| Compound | Symmetry | Functional | Remark | κL along the c axis at 300 K [W/m-K] | experiment |
|---|---|---|---|---|---|
| TlBiTe2 | R3m | r²SCAN | doubtful | 0.473 | - |
| InGa2Al3P6 | P3m1 | r²SCAN | doubtful | 20.69 | - |
| GaAl4P5 | R3m | GGA-PBEsol | doubtful | 26.00 | - |
| 2H-tin(IV) sulfide | P-3m1 | rev-vdW-DF2 | doubtful: two programs disagree under rev-vdW-DF2 | 2.148 | SnS2 (P-3m1): thermal conductivity 3.45 W/(m K) (nanostructure, 16 nm, in the basal plane, 295 K, microfabricated thermoelectric measurement platform) |